{"compound": "rutile titania", "method": "r2SCAN+U", "mass density [g/cm3]": 4.23, "lab value": "density 4.24 g/cm³ (rutile)"}
{"compound": "GaMgLaTe4", "space_group": "I222", "method": "r2SCAN+rVV10", "mass density [g/cm3]": 5.58, "E_compound − E_competing phases [meV atom⁻¹]": 73, "cohesive energy per atom [eV/atom]": 3.77}
{"compound": "Ga4CuCo2", "space_group": "P4/mmm", "method": "r2SCAN", "E_form [eV/atom]": -0.1}
{"compound": "IrTi3Sc2O12", "space_group": "P321", "method": "r2SCAN+U", "K0 [GPa]": 187}
{"compound": "dimolybdenum nitride (Mo2N)", "space_group": "P6_3/mmc", "method": "the learned potential PET-MAD, at its own relaxed structure and not DFT's", "MLIP-relaxed volume [Å^3/atom]": 11.87, "ML-potential energy of formation for structures optimised with the same potential [eV/atom]": -0.398, "MLIP energy above competing phases (MLIP-relaxed structures) [meV atom⁻¹]": -48, "lab value": "Mo2N (I41/amd): volume 11.76 Å³/atom (diffraction); Mo2N (phase not stated): formation enthalpy -19.5 kcal/mol, or -0.282 eV/atom (298.15 K, combustion calorimetry)"}
{"compound": "In2MgSiN4", "space_group": "Pna2_1", "method": "r2SCAN", "cell volume per atom [Å^3/atom]": 13}
{"compound": "ZrCu2O3", "space_group": "Cm", "method": "r2SCAN", "cell volume per atom [Å^3/atom]": 14}
{"compound": "Ni2WO6", "space_group": "P2/c", "method": "r2SCAN+U", "remark": "the magnetic order is undecided", "maximum on-site magnetic moment [μB]": 1.66, "magnetization [T]": 0.10, "min(E_non-FM) − EFM [meV per magnetic atom]": -54}
{"compound": "FeMnF5", "space_group": "Immm", "method": "r2SCAN+U", "maximum on-site magnetic moment [μB]": 4.11, "min(E_non-FM) − EFM [meV per magnetic atom]": -90.9}
{"compound": "FeMn4Cr5H10", "space_group": "P4/m", "method": "r2SCAN", "E_form [eV/atom]": 0.0}
{"compound": "Heusler GaMnRu2", "space_group": "Fm-3m", "method": "r2SCAN", "total magnetic moment per atom [μB/atom]": 0.0}
{"compound": "SrIn2Ge6As2", "space_group": "P-3m1", "method": "r2SCAN", "E_compound − E_competing phases [meV atom⁻¹]": 31, "N(EF) [per eV per atom]": 0.01}